Within r²SCAN+SOC, cubic V6CuNi (Pm-3, #200) is found to have a volume of 12.6 Å³/atom. Within BLYP+D3(BJ), monoclinic ZnCdSSe (Cm, #8) is found to have a volume of 24.2 Å³/atom. orthorhombic Na2GeBr2Cl2 (Cmmm, #65) (+3% strain applied along the [010] axis) was studied in DFT (r2SCAN), where its volume equals 27.3 Å³/atom. monoclinic MgPb2SnS4 (C2/m, #12) was studied in DFT (LDA), where its volume equals 22.5 Å³/atom. Within r²SCAN+D3(BJ)-ATM, In6PAs5 (P3m1) is found to have a volume of 27.7 Å³/atom. trigonal ordered Cd0.5Hg0.5S (P3m1, #156) was studied in MS2, where its volume equals 25.8 Å³/atom. tetragonal VAu (P4/nmm, #129) (external pressure of 16 GPa) was studied in HSE12s (remark: doubtful), where its volume equals 14.8 Å³/atom. Within DFT (LDA), cubic InCdF3 (Pm-3m, #221) is found to have a volume of 16.1 Å³/atom. Within GFN1-xTB (tight binding), ZrTi3Se8 (Cm) is found to have a volume of 19.8 Å³/atom. In experiments on Au3Cu (Pm-3m), the volume is 15.58 Å³/atom (diffraction). Within hybrid DFT (HSE06), cubic Au3Cu (Pm-3m, #221) is found to have a volume of 16.3 Å³/atom. Experimentally, unstrained Cu2ZnSnS4 (I-4) has a volume of 20.02 Å³/atom (293 K, diffraction). tetragonal Cu2ZnSnS4 (P-42m, #111) ((001)-plane biaxial strain: -2.4%) was studied in hybrid DFT (HSE06), where its volume equals 19.8 Å³/atom. Within DFT-PBEsol, Ba3MgAg2 (P4/mmm) is found to have a volume of 34.3 Å³/atom.